DFT results

Compound  Symmetry  System  Method  Volume [Å³ per atom]  experiment
InN (indium nitride)  -  -  PBEsol  15.5  volume 15.39 Å³/atom (diffraction)
BN  P-6m2  biaxial ε_∥ = -1%, (0001) plane  LDA  8.5  unstrained BN (F-43m): volume 5.91 Å³/atom (diffraction)
W2CoB2 (tungsten cobalt boride)  Immm  -  PET-OMat-S (machine-learned potential)  10.3  volume 10.26 Å³/atom (diffraction)
BV2  P-3m1  -  PET-OMAD-S (machine-learned potential)  11.1  -
Au  -  external pressure of 4.5 GPa  PET-OMAD-S (machine-learned potential)  16.5  Au (Fm-3m) at ambient pressure: volume 16.88 Å³/atom (293 K, diffraction)
half-Heusler LiGaSi  -  -  LAK  17.2  volume 18.83 Å³/atom (diffraction)
WC-type MoP  -  -0.5% [11-20] uniaxial strain  PBEsol  14.1  unstrained MoP (P-6m2): volume 14.35 Å³/atom (diffraction)
ordered Ti0.25Zr0.75N  P4/mmm  -  r²SCAN  11.5  -
rutile GeO2  P42/mnm  -1.2% biaxial strain in the (001) plane  PBE  9.8  unstrained GeO2 (P42/mnm): volume 9.22 Å³/atom (diffraction)
LaRu2Si2 (lanthanum ruthenium silicide)  I4/mmm  -  r²SCAN  17.9  -
B2PSb  R3m  biaxial ε_∥ = +1%, (0001) plane  PBEsol  14.9  -
TiNi2Sn  Fm-3m  -  LDA  13.3  volume 14.11 Å³/atom (diffraction)
ordered Zr0.5Ti0.5N  P-6m2  -  MACE-MPA-0 (machine-learned potential)  10.8  -
LiZnP (lithium zinc phosphide)  F-43m  -  LDA  14.7  volume 16.08 Å³/atom (diffraction)
intermetallic KMgBi  P4/nmm  -  r²SCAN  33.6  -
ordered Sc0.5Al0.5N  P-4m2  biaxial ε_∥ = +1%, (001) plane  PBEsol  12.4  -